DFT results

At the r2SCAN meta-GGA level, Nb2ReO3 (P4/mmm) shows a calculated bandgap energy of 0.00 eV.
At the r2SCAN meta-GGA level, monoclinic LiCaCuGeS4 (0 1 0) (Pc, No. 7) shows an E_surf of 0.26 J/m^2.
According to r2SCAN meta-GGA, orthorhombic Sc3As2Se (Immm, No. 71) has a crystal density of 4.92 g/cc, a formation energy with respect to competing phases of -3 meV/atom and an electronic density of states at the Fermi level N(EF) of 0.30 per eV per atom.
According to AMSET (on r2SCAN's bands), tetragonal beta-bismuth oxide (wavelength: 355, thickness: 2000, diameter: 50, bias: 3, gap: HSE06, bands: semilocal) has a photodiode electron mobility μn of 51.4 cm²/(V s) and a μp in the photodiode of 1.5 cm²/(V s).
According to r2SCAN meta-GGA, cubic Zr3Ta3C (Fd-3m, No. 227) has a modulus of rigidity of 42 GPa and a Young's modulus (Y) of 116 GPa.
At the r2SCAN meta-GGA level, rhombohedral Mn5Fe2H12 (R3, No. 146) shows a crystal density of 4.47 g/cc, a formation energy with respect to competing phases of 69 meV/atom, a cohesive energy of 2.85 eV per atom and an electronic density of states at the Fermi level N(EF) of 0.12 per eV per atom.
At the AMSET without the carriers' screening of phonons (r2SCAN's bands fitted to HSE06's, with spin-orbit coupling) level, Ba2CeCd2As4 (R-3m) (temperature: 600, bands: hse06, carriers: holes, doping: 19) shows a p-type carrier mobility at 600 K computed with AMSET of 23 cm²/(V s), a hole mobility μh at 600 K along the second-highest-mobility axis (AMSET) of 28 cm²/(V s), a relative contribution of polar optical phonons to hole scattering in the pure crystal at 600 K of 97 %, an inverse hole lifetime due to polar phonons in the impurity-free crystal at 600 K of 123.9 per ps, a hole mobility at p = 10¹⁹ cm⁻³ and 600 K (AMSET) of 20 cm²/(V s) and an electrical conductivity σ computed with AMSET for 10¹⁹ cm⁻³ hole doping at 600 K of 32 S/cm.
According to Boltzmann equation in r2SCAN, Be2AlF7 (C2) (temperature: 300, grain: 20) has a BTE-calculated mean phonon thermal conductivity κph at 300 K using the r²SCAN functional of 8.47 W/mK, a 300 K lattice thermal conductivity (LTC) in the lowest-κ direction from r2SCAN Boltzmann transport calculations of 6.81 W/mK, a lattice thermal conductivity anisotropy ratio κ_max/κ_min at 300 K (BTE, r2SCAN) of 1.58, a ⟨Γ/ω⟩ (phonon BTE, r2SCAN, 300 K) of 1.39 %, a wave-like tunneling fraction of the lattice thermal conductivity at 300 K from the Boltzmann transport equation with r2SCAN of 4.00 % and an average lattice thermal conductivity at 300 K for a grain size of 20 nm (r2SCAN) of 4 W/mK.
At the r2SCAN, for the best-conducting or the mean polarisation level, orthorhombic LiMgGa (Pnma, No. 62) shows a lowest plasmon energy (best-conducting or mean polarization) of 12.56 eV.
According to AMSET without the carriers' screening of phonons (r2SCAN's bands fitted to HSE06's, with spin-orbit coupling), Mg2GeSe4 (Pnma) has a relative contribution of polar optical phonons to hole scattering in the pure crystal at 900 K of 97 %, an AMSET p-type PF_best/PF_worst at 900 K and the optimal doping for the best axis of 3.3, an AMSET best-axis power factor S²σ at optimal hole doping at 900 K of 6.3 μW/(cm K²), an electrical conductivity σ computed with AMSET for 10¹⁹ cm⁻³ hole doping at 900 K of 3 S/cm and a hole mobility at p = 10¹⁹ cm⁻³ and 900 K (AMSET) of 2 cm²/(V s).
According to r2SCAN meta-GGA, rhombohedral Ni2MnS3 (R3m, No. 160) has a formation energy per atom of -0.68 eV per atom.
According to r2SCAN meta-GGA, MgZnAsI (P3m1) has a crystal density of 4.86 g/cc and a cohesive energy of 2.47 eV per atom.
At the r2SCAN meta-GGA level, monoclinic Ag4SbAsS6 (Cm, No. 8) shows a crystal density of 4.90 g/cc and a cohesive energy of 3.03 eV per atom.
At the r2SCAN meta-GGA level, orthorhombic CaDyLuTa2WN6 (C2221, No. 20) (remark: 4f levels left out) shows a calculated bandgap energy of 0.44 eV.
According to r2SCAN meta-GGA, pyrite-type nickel disulfide (Pa-3, No. 205) has a formation energy per atom of -0.43 eV per atom. Experiment gives NiS2 (Pa-3) a formation enthalpy of -124.9 kJ/mol (298 K).
At the r2SCAN+rVV10 level, tetragonal gallium antimonate (P-421m, No. 113) shows a modulus of rigidity of 111 GPa and a Young's modulus (Y) of 286 GPa.
At the r2SCAN+U level, the (010) surface of columbite-type NiV2O6 (Pbcn) shows an E_surf of 0.72 J/m^2.
At the r2SCAN meta-GGA level, P-gold(I) bromide shows a magnetic moment of 0.00 μ_B/atom.
At the r2SCANh level, orthorhombic Cs2CdBeAu2Te4 (C222, No. 21) shows a calculated direct band gap of 3.01 eV and a crystal density of 6.03 g/cc.
According to r2SCAN meta-GGA, Sc3TiRh4SbTe3 (P-42m) has a magnetic moment of 0.00 μ_B/atom.
At the r2SCAN+rVV10 level, cubic Cd3BeSe4 (1 1 0) (P-43m, No. 215) shows an E_surf of 0.49 J/m^2.
At the r2SCAN meta-GGA level, chalcopyrite BeSnAs2 shows a maximum directional lattice thermal conductivity at 300 K from the Boltzmann transport equation with r2SCAN of 26.69 W/mK.
At the r2SCAN+U level, monoclinic KTl3Cu4O4 (Cm, No. 8) (temperature: 300) shows a r2SCAN+U Boltzmann-transport lattice thermal conductivity κl along the highest-κ direction at 300 K of 0.65 W/mK, an orientation-averaged κph at 300 K with all elements monoisotopic (Boltzmann transport, r2SCAN with a Hubbard U correction) of 0.59 W/mK, a four-phonon contribution to the total scattering rate of heat-carrying phonons at 300 K (BTE, r2SCAN+U) of 21.3 %, a mean free path at which the normalized cumulative κph reaches 0.5 at 300 K in r²SCAN+U BTE calculations of 5.6 nm, a κph,a (300 K, r2SCAN+U BTE) of 0.61 W/mK and a b-axis lattice thermal conductivity κl at T = 300 K from Boltzmann transport theory at the r²SCAN+U level of 0.65 W/mK.
According to r2SCAN meta-GGA, trigonal Li5BaYHgSb4 (01-13) (P3m1, No. 156) (remark: may be polar) has an E_surf of 0.51 J/m^2.